First-principles data

BaO6PbTi2 [Amm2, orthorhombic], +0.8% uniaxial strain along [010] by HSE03 => calculated smallest valence-to-conduction band gap at the same k-point 3.590 eV
MgAg2ZrSe4 [I-4], on the lattice of MgAg2TiSe4 by DFT-HSE06 => calculated smallest valence-to-conduction band gap at the same k-point 3.051 eV, hole conductivity effective mass (directional harmonic mean) 1.016 mₑ, VRH shear modulus G 7.59 GPa, Young's modulus E in the Hill approximation 21.83 GPa, C11 67.96 GPa, C12 54.61 GPa
Na2SeO4 (sodium selenate) [Cmcm, orthorhombic], -0.75% uniaxial strain along [010] by HSE06@PBE => calculated smallest valence-to-conduction band gap at the same k-point 5.672 eV
ZnTa2O6 [P42/mnm], +0.5% biaxial strain in the (100) plane by DFT-HSE06 => calculated smallest valence-to-conduction band gap at the same k-point 4.420 eV, median of the energy distribution of optical transitions 8.629 eV [experiment: unstrained ZnTa2O6 (Pbcn): band gap = 4.36 eV]
AgOScSe [P4/nmm, tetragonal] by PBEsol+SOC => calculated smallest valence-to-conduction band gap at the same k-point 1.001 eV
α-arsenic telluride [C2/m, monoclinic], -2.4% biaxial strain in the (100) plane, other dimensions held by r2SCAN+D3(BJ) => calculated smallest valence-to-conduction band gap at the same k-point 0.506 eV [experiment: unstrained As2Te3 (monoclinic, C2/m): band gap = 1.0 eV (0 K)]
Cs2O (cesium oxide) [R-3m, rhombohedral], on the lattice of Rb2O by HISS+SOC (remark: doubtful: it relaxed to a cell whose proportions differ from the given one's by over 8%) => calculated smallest valence-to-conduction band gap at the same k-point 3.739 eV
GeN8PbSi4 [I-4, tetragonal] by DFT-r2SCAN => calculated smallest valence-to-conduction band gap at the same k-point 2.477 eV
NaBa2O6Br [Fm-3m] by WC => calculated smallest valence-to-conduction band gap at the same k-point 0.797 eV
In4AlPAs4 [Cm], -1% biaxial strain in the (001) plane by DFT-r2SCAN => calculated smallest valence-to-conduction band gap at the same k-point 0.653 eV
NaNbO3 [Pm-3m], at 8 GPa by DFT-r2SCAN => calculated smallest valence-to-conduction band gap at the same k-point 2.959 eV [experiment: NaNbO3 (Pbcm) at ambient pressure: smallest direct gap = 4.45 eV (295 K, spectroscopic ellipsometry)]
ordered AlP0.5As0.5 [Pmn2_1, orthorhombic], +2.4% uniaxial strain along [010] by DD-r2SCANH => calculated smallest valence-to-conduction band gap at the same k-point 2.610 eV